DFT results

hybrid DFT (HSE06) run on Cl6K2Ni [Fm-3m] finished: calculated VBM–CBM gap = 1.52 eV
DFT (r2SCAN) run on CeAlGe [I41md] finished: formation energy = -0.74 eV/atom
PBEsol+DMFT at 600 K with a fixed double counting run on WFeAl4 [F222], double counting: fixed, kelvin: 600 finished: magnetic-ion character at the poorer band edge in DMFT, set to 0 if gapless or if a wide band determines the gap = 0.0 %
DFT (r2SCAN) run on GdLiO2 [P21/c] finished: volumetric mass density = 7.10 g/cm3, decomposition energy (negative if stable) = -3 meV atom⁻¹, crystal binding energy relative to isolated atoms = 5.89 eV/atom
hybrid DFT (HSE06) run on O8RuS2Tl [C2/m] finished: formation energy = -1.27 eV/atom
DFT (r2SCAN) run on GeLi2MnO4 [Pmn21] finished: atomic volume = 11.1 A^3/atom
DFT (r2SCAN) run on CaLi2N2 [I4/mmm] finished: formation energy = -0.44 eV/atom
r²SCAN+U run on V4NF5 [I41/amd] finished: volumetric mass density = 4.31 g/cm3, decomposition energy (negative if stable) = 192 meV atom⁻¹
diffusion Monte Carlo on cohesion (with LDA's fixed nodes, against r²SCAN+rVV10) run on Se3Zr [P21/m] finished: DMC correction to the cohesive energy = -0.14 eV/atom
diffusion Monte Carlo on cohesion (with LDA's fixed nodes) run on β-B2O3 [Cmc21] finished: DMC atomization energy per atom = 6.70 eV/atom; vs measured: B2O3 (phase not stated): cohesive energy 6.467 eV per atom (heats of formation)
DFT (r2SCAN) run on BiGdNb2O8 [C2] finished: formation energy = -2.85 eV/atom
PBE linear response run on L10 NiPd, transition: Curie finished: Curie-Weiss temperature from linear response = 412 K, energy width of the spin-wave dispersion from a linear-response (LR) calculation = 953 meV, D_sw (linear response) = 849 meV Å²
r²SCAN+U run on Mn2O7V2 [P-31m] finished: atomic volume = 15.0 A^3/atom; vs measured: Mn2O7V2 (C2/m): volume 12.85 Å³/atom (diffraction)
DFT (r2SCAN) run on Ca2Fe2NSi2 [C2/m] finished: net magnetization = 0.00 μB per atom
r²SCAN+U run on Cr8O25Tl4 [Cm] finished: net magnetization = 0.00 μB per atom
r²SCAN+U run on CoFe3O6 [C2] finished: formation energy = -1.50 eV/atom
r²SCAN+rVV10 run on Cl4Cs4SeSn [P-1] finished: net magnetization = 0.00 μB per atom
hybrid DFT (HSE06) run on Al2MgSe4 [R-3m] finished: calculated E_g (direct) = 2.09 eV
r²SCAN+U run on MnAu2F8 [P21/c] finished: net magnetization = 0.00 μB per atom
r²SCANh run on CCdN2 [R-3m] finished: calculated VBM–CBM gap = 3.52 eV
r²SCAN+rVV10 run on FeO [I-4m2] finished: net magnetization = 0.00 μB per atom
r²SCAN+rVV10 run on Bi2LiMn2Rb [P4/nmm] finished: volumetric mass density = 6.08 g/cm3, decomposition energy (negative if stable) = 28 meV atom⁻¹, crystal binding energy relative to isolated atoms = 2.74 eV/atom
DFT-PBE run on CrS [P42/mmc] finished: net magnetization = 0.00 μB per atom
DFT (r2SCAN) run on hexagonal Y2O2S [P-3m1] finished: volumetric mass density = 4.89 g/cm3, crystal binding energy relative to isolated atoms = 6.89 eV/atom; vs measured: density 4.9 g/cm³ (Tb-activated phosphor)